Computed values

| Compound | Symmetry | System | Functional | Atomic volume [A^3/atom] | experiment |
|---|---|---|---|---|---|
| triclinic Ca<sub>3</sub>Ti<sub>2</sub>VN<sub>6</sub> | P-1 | - | r²SCAN | 13 | - |
| orthorhombic MnFeHfN<sub>3</sub> | Cmc2<sub>1</sub> | - | r²SCAN | 12 | - |
| monoclinic LiCo<sub>2</sub>Rh | Pm | - | r²SCAN | 12 | - |
| FeCoRhSbAs4 | Cc | - | r²SCAN+rVV10 | 17 | - |
| Ba2PF | Pnma | - | r²SCAN | 31 | - |
| Cu2Bi | Fm-3m | - | r²SCAN+rVV10 | 20 | - |
| SmAgUO5 | R3m | - | r²SCAN | 16 | - |
| orthorhombic LaNi | Cmcm | - | r²SCAN | 23 | - |
| orthorhombic ZrTiVO<sub>6</sub> | Pca2<sub>1</sub> | - | r²SCAN+U | 10 | - |
| GaMo3N5 | Cm | - | r²SCAN | 11 | - |
| Mg2InC | P21/m | - | r²SCAN | 20 | - |
| monoclinic BeV<sub>2</sub>O<sub>6</sub> | P2 | - | HSE06 | 15 | - |
| Ti4Mn3Ga | Im-3m | - | PBEsol | 13 | - |
| monoclinic K<sub>2</sub>SiC<sub>23</sub>N(PF<sub>6</sub>)F<sub>6</sub> | Pm | - | r²SCAN+rVV10 | 12 | - |
| orthorhombic CaGaSb<sub>2</sub> | Pbam | - | r²SCAN | 29 | - |
| tetragonal Cr<sub>2</sub>V<sub>3</sub>N<sub>3</sub> | I4/mmm | spin-restricted | r²SCAN | 9 | - |
| orthorhombic CaB<sub>4</sub>O<sub>7</sub> | Pmn2<sub>1</sub> | - | r²SCAN | 8 | - |
| monoclinic AsO | P2<sub>1</sub>/c | - | r²SCAN+rVV10 | 16 | - |
| orthorhombic Zn<sub>3</sub>(PO<sub>4</sub>)<sub>2</sub> | Aea2 | - | r²SCAN | 12 | Zn3(PO4)2 (C2/c): volume = 12.80 Å³/atom (diffraction) |
| monoclinic YAl<sub>3</sub>Se<sub>6</sub> | C2/c | - | r²SCAN+rVV10 | 25 | - |
| monoclinic BiCoO<sub>3</sub> | Cc | - | r²SCAN+U | 12 | - |
| triclinic WCu | P-1 | - | r²SCAN | 14 | - |
| orthorhombic Ca<sub>2</sub>AlF<sub>7</sub> | Pnma | - | r²SCAN | 13 | volume = 12.84 Å³/atom (diffraction) |
| cubic CuHg | Pm-3m | - | r²SCAN+rVV10 | 16 | - |
| monoclinic B<sub>14</sub>Se<sub>5</sub> | P2<sub>1</sub>/m | - | r²SCAN+rVV10 | 13 | - |
| triclinic BaGeO<sub>2</sub>(SO<sub>4</sub>) | P-1 | - | r²SCAN | 15 | - |
| NbAsS5 | P-1 | - | r²SCAN+rVV10 | 23 | - |
| monoclinic AuScTe<sub>3</sub> | C2/m | - | r²SCAN+rVV10 | 30 | - |
| monoclinic Hf<sub>2</sub>Te<sub>5</sub> | P2<sub>1</sub>/m | - | r²SCAN+rVV10 | 30 | - |
| tetragonal AuAs<sub>2</sub>P | I-42d | - | r²SCAN+rVV10 | 22 | - |
| tetragonal Mg<sub>2</sub>MnRuN<sub>4</sub> | I-4m2 | - | r²SCAN | 10 | - |
| trigonal Ga<sub>2</sub>AlB<sub>3</sub> | P-3 | - | r²SCAN | 12 | - |